[r2SCAN] Sc7Ge2N10 (P-3m1): crystal density = 4.55 g cm⁻³, energy above the convex hull of competing phases = 124 meV per atom, atomisation energy per atom = 5.93 eV atom⁻¹, density of states at the Fermi energy = 0.25 per eV per atom
[r2SCAN] Lu6RhN4 (I4/mmm): total magnetic moment per atom = 0.0 μ_B/atom
[r2SCAN] ZrTi4N4 (I4/m): crystal density = 5.65 g cm⁻³, energy above the convex hull of competing phases = 46 meV per atom, atomisation energy per atom = 6.61 eV atom⁻¹, density of states at the Fermi energy = 0.48 per eV per atom
[r2SCAN] Gd3PtP3 (P63/mmc): formation enthalpy = -1.6 eV atom⁻¹
[Meep, on r2SCAN] CdZn3Mn4S8 (P-4), gap: own, wavelength: 193, period: 100, width: 30, height: 150: ER of the wire-grid polarizer (WGP) at 193 nm = 45.6 dB, wire-grid polarizer transmittance at 193 nm = 28 %
[Boltzmann equation in r2SCAN+rVV10] In2GeTe (I-42d): off-diagonal fraction κ_OD/κ_L at 300 K (BTE, r2SCAN) = 1.86 %, lattice thermal conductivity anisotropy ratio κ_max/κ_min at 300 K (BTE, r2SCAN) = 1.15, lowest directional κ_L at 300 K (r2SCAN, phonon BTE) = 4.90 W m⁻¹ K⁻¹, ⟨Γ/ω⟩ (phonon BTE, r2SCAN, 300 K) = 1.04 %, direction-averaged lattice thermal conductivity κ_L at 300 K from dispersion-corrected r2SCAN = 5.39 W m⁻¹ K⁻¹
[r2SCAN+rVV10] InGeTe2 (P2_1/c), (021) surface plane: E_surf = 0.3 J m⁻²
[HSE06] Pb3Cd2O8 (P4_332): calculated energy band gap = 1.4 eV
[r2SCAN+U] Ni9O14 (R3) (remark: the magnetic order is undecided): highest magnetic moment on any atom = 1.52 μB, μ_0M = 0.44 T, magnitude of the spin polarization at the Fermi level = 100 %, energy by which FM order is favored over the best competing order = 3 meV per magnetic atom
[PBEsol] TiNbAl2 (P4/mmm): B_0 = 139 GPa
[r2SCAN] Be2PtS3 (P-4m2): lattice thermal conductivity along the most conductive direction at 300 K (BTE, r2SCAN) = 61.26 W m⁻¹ K⁻¹
[r2SCAN] ThInSnSb (P2_1/m), (001) surface plane: E_surf = 0.5 J m⁻²
[r2SCAN] CoPd2Cu (P-6m2): crystal density = 10.44 g cm⁻³, energy above the convex hull of competing phases = 101 meV per atom, atomisation energy per atom = 4.18 eV atom⁻¹, density of states at the Fermi energy = 0.83 per eV per atom
[r2SCAN] Mg3B2 (R-3m), spin-orbit: if heavy: logarithmic average phonon frequency ω_log in r2SCAN, including any spin-orbit correction = 35.7 meV, λ_ep⟨(ħω)²⟩ in r²SCAN, including any correction for spin–orbit coupling = 549 meV²
[r2SCAN] scheelite-type PbWO4 (I41/a): total magnetic moment per atom = 0.0 μ_B/atom
[r2SCAN] Mg6Pd3Sn (P4/mmm): B_0 = 58 GPa
[r2SCAN+U] LaCu3Ga4O12 (Im-3): formation enthalpy = -1.8 eV atom⁻¹
[PBEsol] CuAsP (P21/c): shear modulus μ = 48 GPa, Young's modulus = 122 GPa
[r2SCAN+rVV10] SiPF7 (P1), (1-10) surface plane: E_surf = 0.1 J m⁻²
[r2SCAN] Ba3In2Te4 (P-3m1): volume per atom = 40 Å^3/atom
[r2SCAN+U] Li2CrO3 (C2/c): shear modulus μ = 104 GPa, Young's modulus = 249 GPa
[Boltzmann equation in PET-MAD, on a structure that the potential relaxed and DFT didn't] FeTe2 (Pa-3), temperature: 300, grain: 50: relative weight of the Wigner coherence term in κ_lat at 300 K (BTE with an ML interatomic potential) = 1.55 %, relative contribution of four-phonon processes to the scattering of heat-carrying modes at 300 K, from the Boltzmann transport equation with a machine-learned potential = 2.4 %, mean free path above which phonons carry half of the heat at 300 K (Boltzmann transport, machine-learned potential) = 76.1 nm, a-axis lattice thermal conductivity at 300 K (BTE, machine-learned potential) = 11.78 W m⁻¹ K⁻¹, MLIP-based phonon thermal conductivity in the b direction at 300 K from Boltzmann transport theory = 11.78 W m⁻¹ K⁻¹, lattice thermal conductivity κ_L in the c direction at 300 K from the phonon BTE with a machine learning interatomic potential = 11.78 W m⁻¹ K⁻¹ [experiment: FeTe2 (Pnnm): thermal conductivity = 3.36 W/(m K) (polycrystal, 300 K, measured total)]
[PBEsol] orthorhombic LaScO3 (Pnma): root-mean-square radius of the electron polaron = 1.8 angstrom, max. atomic displacement (electron polaron) = 0.160 angstrom
[HSE06] Cs2SrSiS4 (P2_1/c), temperature: 300: lattice thermal conductivity along the most conductive direction at 300 K from the Boltzmann transport equation with HSE06 = 0.45 W m⁻¹ K⁻¹, average isotopically pure lattice thermal conductivity at 300 K (BTE, HSE06) = 0.38 W m⁻¹ K⁻¹, fraction of the scattering of heat-carrying phonons arising from four-phonon (4ph) processes in an HSE06 Boltzmann transport calculation at 300 K = 13.2 %, HSE06 BTE mean free path Λ_50 at 50% thermal conductivity accumulation at 300 K = 7.5 nm, BTE-calculated a-axis lattice thermal conductivity κ_L at T = 300 K at the HSE06 level = 0.33 W m⁻¹ K⁻¹, lattice thermal conductivity along the b axis at 300 K from the Boltzmann transport equation with HSE06 = 0.36 W m⁻¹ K⁻¹